crystal, space group, system, experimental value, functional, remark, result
Al1 Cd1 Sb1 Se1, R3m, -3% biaxial strain parallel to (0001), -, CAM-B3LYP, -, minimum optical phonon frequency ω_min at the Γ point (imaginary modes negative) 50.75 cm-1
Ir2 Ru1, Immm, -, -, LAK, -, density of states within about 0.2 eV of the Fermi energy 0.827 states/eV per atom; mean carrier speed at the Fermi energy 6.148 10⁵ m/s
Al1 Nb1 Ti1, Imm2, -, -, RPA@r2SCAN, -, E_form -0.24 eV per atom
Rb4KH5, R-3m, -, -, PET-MAD-S 1.6 (machine-learned potential), -, E_form -0.25 eV per atom
Cu1 Pt1 Sc1 Zn1, I-4m2, constrained to the ScPtPdZn lattice, -, DFT-HSE06, -, minimum optical phonon frequency ω_min at the Γ point (imaginary modes negative) 90.51 cm-1
rock salt VC, Fm-3m, -, -, DFT-PBEsol, -, density of states within about 0.4 eV of the Fermi energy 0.546 states/eV per atom; max. Γ phonon freq. (computed cell) 655.1 cm-1
VAgGa2, P4/mmm, -, -, AM05, -, density of states within about 0.2 eV of the Fermi energy 0.441 states/eV per atom
full-Heusler Co2MnSn, -, -, -, DFT-HSE06, doubtful; without LO-TO splitting, highest phonon wavenumber at q = 0 (without LO–TO splitting) 226 cm-1
MnP-type PdSi, Pnma, [001] axis strained uniaxially by -3.6%, -, DFT-r2SCAN, without LO-TO splitting, highest phonon wavenumber at q = 0 (without LO–TO splitting) 381 cm-1
Sc2 Se3, Pnma, -, -, SCAN, -, effective mass of electrons 0.55 m_0
Au1 Pt6 Sb1, Fm-3m, -, -, SG4, -, bulk elastic modulus 246 GPa
Au1 Ba2 Cu1 O4, P4/mmm, -, -, mBEEF, -, total magnetic moment per atom 0.04 Bohr magnetons per atom
Ba5Ca3Cd2, P1, -, -, HISS, -, cell volume per atom 48.9 Å³/atom
Bi1 F6 N1 O2, Cmmm, at p = 1.5 GPa, -, HSE06+D3, -, cell volume per atom 13.6 Å³/atom
F, R-3m, at 2 GPa, F2 (solid) at ambient pressure: density 1.9 g/cm³, HSE06+D3, doubtful: two programs disagree under rVV10, cell parameter a 2.955 Å; c-axis length 10.44 Å; D_calc 2.398 g/cm3; mean nearest-neighbour distance 1.388 Å; shortest F–neighbor distance in the first coordination shell 1.388 Å; longest center-to-vertex distance in the F coordination polyhedron 1.388 Å
bcc V, -, "+1.5% uniaxial deformation along [111], cell otherwise fixed", "unstrained V (Im-3m): resistivity 19.6 μΩ cm (electrical conductivity), electron–phonon coupling constant 0.82 (inversion of superconducting tunnelling spectra); unstrained V (bcc, Im-3m): resistivity 20 μΩ cm (300 K)", DFT-r2SCAN, doubtful, e-ph resistivity at room temperature (I ∥ ab) 34.14 uOhm cm; c-axis resistivity due to electron-phonon scattering at room temperature 33.60 uOhm cm; dimensionless electron–phonon coupling λel-ph 2.155; mean free path of electrons at room temperature 1.229 nm
ordered Cd0.5Hg0.25Zn0.25Te, Pm, -, -, Stillinger-Weber (force field), -, bulk elastic modulus 45 GPa
F1 Ge1 Sr1, R-3m, -, -, HISS, -, calculated min. direct gap 1.342 eV
AlB4N5, I-4, -, -, PET-MAD-S 1.6 (machine-learned potential), -, minimum optical phonon frequency ω_min at the Γ point (imaginary modes negative) 464.9 cm-1; mean phonon thermal conductivity κph at a temperature of 300 K 196.3 W/(m K); in-plane (⊥ c) lattice thermal conductivity at room temperature 199.1 W/(m K); c-axis κ_lat at room temperature 190.7 W/(m K); direction-averaged lattice contribution to the thermal conductivity at room temperature with every element isotopically pure 212.3 W/(m K)
Fe2 Mo1 Rh1, I4/mmm, -, -, MACE-MPA-0 (machine-learned potential), -, cell volume per atom 13.1 Å³/atom
Mo, Im-3m, +0.8% biaxial strain in the (111) plane, "Mo (Im-3m): product of resistivity and mean free path 6.2 10⁻¹⁶ Ω m² (film, 295 K, by Fuchs' model, Fuchs-Sondheimer fit of resistivity against thickness); unstrained Mo (Im-3m): plasma energy 7.2 eV (295 K, Drude fit), plasma energy 5.78 eV (from infrared Drude fit, optical)", DFT-PBEsol, -, density of states within about 0.2 eV of the Fermi energy 0.620 states/eV per atom; mean carrier speed at the Fermi energy 7.948 10⁵ m/s; Drude plasma energy ħω_p averaged over directions 8.732 eV; basal-plane Drude plasma energy ħω_p 8.734 eV; unscreened plasma frequency along c 8.726 eV; orientationally averaged ρλ figure of merit 5.936 10⁻¹⁶ Ω m²
ordered Hg0.5Zn0.5Te, Cm, -, -, DFT-HSE06, -, calculated energy band gap 0.90 eV
BaFe2PAs, I4mm, -0.75% uniaxial strain along [100], -, DFT-PBEsol, -, density of states within about 0.2 eV of the Fermi energy 0.591 states/eV per atom; E_strain 0.443 meV/atom; uniaxial tensile stress (negative in compression) -1.038 GPa
Hf1 P2 Sc1 V2, I4mm, -, -, DFT-HSE06, -, bulk elastic modulus 176 GPa
Ag1 Ba2 Cu3 O4, C2/m, -, -, DFT-r2SCAN, -, directionally averaged hole effective mass (harmonic mean) 1.044 m_0; max. Γ phonon freq. (computed cell) 621.6 cm-1; enthalpy of mixing ΔH_mix from the I41/amd end members BaCu2O2 and BaAg2O2 -4.000 meV/atom
BaPdF6, Fm-3m, -, -, DFT-r2SCAN, doubtful, directionally averaged hole effective mass (harmonic mean) 7.768 m_0
Cr3 Mo1 W2, Amm2, -, -, DFT-PBEsol, -, E_form 0.08 eV per atom
VTaCSe2, P3m1, -0.75% biaxial strain in the (11-20) plane, -, HSE06+D3(BJ), -, minimum optical phonon frequency ω_min at the Γ point (imaginary modes negative) 118.8 cm-1
layered LiCrO2, R-3m, -, "ordered moment 2.68 μB (for Cr, give or take 0.13)", optB86b-vdW, -, maximum site-projected spin moment 2.805 Bohr magnetons
H6 Pd1 Sr1, R-3m, [0001] axis strained uniaxially by -1.5%, -, MACE-MPA-0 (machine-learned potential), -, cell volume per atom 10.3 Å³/atom
chalcopyrite AgAlTe2, -, [110] axis strained uniaxially by -0.8%, -, DFT-PBEsol, -, E_strain 0.296 meV/atom; uniaxial tensile stress (negative in compression) -0.396 GPa
Ga4AlAs2P3, Imm2, -, -, DFT (LDA), -, effective mass of electrons 0.30 m_0